Computed values

HSE06@PBE predicts that Li8SnO6 [R-3] has a calculated energy band gap of 5.81 eV. HSE06@PBE predicts that montroydite (HgO) [Pnma, No. 62] has a calculated energy band gap of 2.17 eV. Experiment gives it a band gap of 1.9 eV (powder). TPSS gives WSTe [P-6m2, No. 187] (-1.2% biaxial strain parallel to (0001)) a calculated energy band gap of 0.00 eV. GW (G0W0@PBE) gives YInN2 [R-3m, No. 166] (P = 1.5 GPa) a calculated energy band gap of 2.41 eV. PBE0 predicts that KNaFeF4 [Amm2, No. 38] (remark: doubtful: the run may have ended in a false, metastable or unconverged electronic or spin state) has a calculated energy band gap of 3.78 eV. AM05 predicts that NiHfO3 [R-3, No. 148] has a calculated energy band gap of 0.80 eV. DFT (PBE) predicts that Mn3AlC [Pm-3m] (no spin) has a calculated energy band gap of 0.00 eV. PBE0@PBE predicts that Sn2GeSeTe2 [P3m1] (+1.5% shear strain between [1-100] and [0001]) has a calculated energy band gap of 1.00 eV. HSE06@PBE predicts that HfS2 [P4_2/nmc, No. 137] has a calculated energy band gap of 1.52 eV. Experiment gives HfS2 (C6) a band gap of 1.96 eV (indirect). DFT (PBEsol) predicts that Li2CrSe2 [P-4m2] has a calculated energy band gap of 0.00 eV. HSE06@PBE gives SrAl2HfO6 [P4/mmm, No. 123] a calculated energy band gap of 3.95 eV. GFN1-xTB (tight binding) predicts that NbW2MoS8 [Pmm2, No. 25] (+2% biaxial strain parallel to (010)) has a calculated energy band gap of 0.00 eV.